[PBEsol] Sn4Zr5 (space group No. 193): density of states within about 0.4 eV of the Fermi level = 0.595 states/eV per atom
[r2SCAN+SOC] Mo2MgSi2 (space group No. 127), Mo-site Ti, 1 in every 12 substituted: density of states within about 0.4 eV of the Fermi level = 0.235 states/eV per atom
[HSE12s] Nb2VCN2 (space group Pm), O substituting for C (site 1 of 2), 1 in 4: density of states within about 0.4 eV of the Fermi level = 0.297 states/eV per atom
[BEEF-vdW] Rh4TiMg3 (space group No. 123), Rh-site Au, 1 in every 16 substituted: density of states within about 0.4 eV of the Fermi level = 0.351 states/eV per atom
[HSE03] Nb3Ta3Hf2C8 (space group No. 12), Hf-site Mn, 1 in every 4 substituted: density of states within about 0.4 eV of the Fermi level = 0.290 states/eV per atom, spin polarisation near the Fermi level = 8.19 %, net spin moment of the cell = 4.209 μB, largest spin moment on one atom = 3.939 μB
[PBEsol] C14 TaCo2 (space group P63/mmc), Ga substituting for Co (site 2 of 2), 12.5% Ga: density of states within about 0.4 eV of the Fermi level = 1.323 states/eV per atom, net spin moment of the cell = 0.001 μB, largest spin moment on one atom = 0.000 μB
[HSEsol] ZrCr2Al4 (space group I4/mmm), neutral Al-on-Cr antisite, 28-atom cell: density of states within about 0.4 eV of the Fermi level = 0.452 states/eV per atom
[r²SCAN] AlCuCa (space group No. 157), Al-site Zn, 1 in every 9 substituted: density of states within about 0.4 eV of the Fermi level = 0.506 states/eV per atom
[PBEsol] Au4Cu4Ru (space group No. 139): density of states within about 0.4 eV of the Fermi level = 0.770 states/eV per atom, spin polarisation near the Fermi level = -12.95 %, largest spin moment on one atom = 0.490 μB
[WC] AuSrP (space group No. 47): density of states within about 0.4 eV of the Fermi level = 0.246 states/eV per atom
[PBEsol] TiCo2B4 (space group Immm), neutral Co vacancy, 35-atom cell: density of states within about 0.4 eV of the Fermi level = 0.461 states/eV per atom
[LDA] GaTi3Zr3Sb2 (space group No. 189): density of states within about 0.4 eV of the Fermi level = 0.636 states/eV per atom
[r²SCAN] AuRh2La5 (space group No. 69), neutral Au-on-La antisite defect (site 1 of 3), 32-atom host supercell: density of states within about 0.4 eV of the Fermi level = 0.920 states/eV per atom
[rMGGAC] Pt4S3Se3Te2 (space group No. 8): density of states within about 0.4 eV of the Fermi level = 0.218 states/eV per atom
[HSE03] Ir4BaSi4 (space group No. 87): density of states within about 0.4 eV of the Fermi level = 0.236 states/eV per atom
[r²SCAN] MoAl5 (space group R-3c), Zn substituting for Mo, 12.5% Zn: density of states within about 0.4 eV of the Fermi level = 0.302 states/eV per atom
[r2SCAN+rVV10] Fe3Ge (space group No. 225), Ge-site Si, 1 in every 8 substituted: density of states within about 0.4 eV of the Fermi level = 0.764 states/eV per atom, spin polarisation near the Fermi level = -48.21 %, largest spin moment on one atom = 2.711 μB
[r2SCAN+rVV10+SOC] Pt2MoSiGe2 (space group No. 26): density of states within about 0.4 eV of the Fermi level = 0.232 states/eV per atom
[PBEsol] Au3LiNa2 (space group No. 194), Na-site Ag, 1 in every 12 substituted: density of states within about 0.4 eV of the Fermi level = 0.251 states/eV per atom
[MS-PBEl] InNi2CoSb (space group No. 187): density of states within about 0.4 eV of the Fermi level = 0.772 states/eV per atom
[optB88-vdW] Pd2Nb3 (space group No. 139), neutral B interstitial, 25-atom host supercell: density of states within about 0.4 eV of the Fermi level = 0.730 states/eV per atom
[optPBE-vdW] NiPtCo2Fe6 (space group No. 99), Fe-site Al (next to 8 Fe), Al doping level: 3.33%: density of states within about 0.4 eV of the Fermi level = 0.918 states/eV per atom, spin polarisation near the Fermi level = -49.77 %, net spin moment of the cell = 97.38 μB, largest spin moment on one atom = 2.801 μB
[LDA+SOC] Au2Nb3 (space group No. 139), Nb-site W (next to 2 Au and 12 Nb), W doping level: 16.7%: density of states within about 0.4 eV of the Fermi level = 0.611 states/eV per atom
[HSE06] Pt6Y2P (space group No. 12), P-site S, S doping level: 25%: density of states within about 0.4 eV of the Fermi level = 0.299 states/eV per atom
[PBEsol] AuZr2C (space group No. 194), neutral Zr vacancy, 32-atom host supercell: density of states within about 0.4 eV of the Fermi level = 0.672 states/eV per atom
[r2SCAN+SOC] Pd12Sc3Mg (space group No. 123): density of states within about 0.4 eV of the Fermi level = 0.716 states/eV per atom
[HSEsol] Co4Al3Ge (space group Pmmm), neutral Ge-on-Al antisite (next to 6 Al and 8 Co), 32-atom cell: density of states within about 0.4 eV of the Fermi level = 0.262 states/eV per atom, spin polarisation near the Fermi level = 8.27 %, net spin moment of the cell = 10.86 μB, largest spin moment on one atom = 0.910 μB
[PBEsol] CaSr11 (space group No. 123), neutral Sr vacancy (site 2 of 5), 24-atom host supercell: density of states within about 0.4 eV of the Fermi level = 1.347 states/eV per atom
[r²SCAN] FeCo2Si (space group No. 225): density of states within about 0.4 eV of the Fermi level = 0.348 states/eV per atom, spin polarisation near the Fermi level = -20.44 %, largest spin moment on one atom = 3.082 μB [experiment: ordered moment = 2.6 μB (L2_1 full Heusler, for Fe, 300 K, XMCD at L2)]
[PBEsol] Pd3YMg2 (space group No. 123), neutral O interstitial, 24-atom host supercell: density of states within about 0.4 eV of the Fermi level = 0.380 states/eV per atom
[HSE06] GaAuTi4C2 (space group No. 187) (remark: doubtful: the average over energy may be far from the value at the Fermi level itself, and can even change the other way): density of states within about 0.4 eV of the Fermi level = 0.428 states/eV per atom
[r²SCAN] Co6Ta2B (space group No. 225): density of states within about 0.4 eV of the Fermi level = 0.474 states/eV per atom, largest spin moment on one atom = 0.267 μB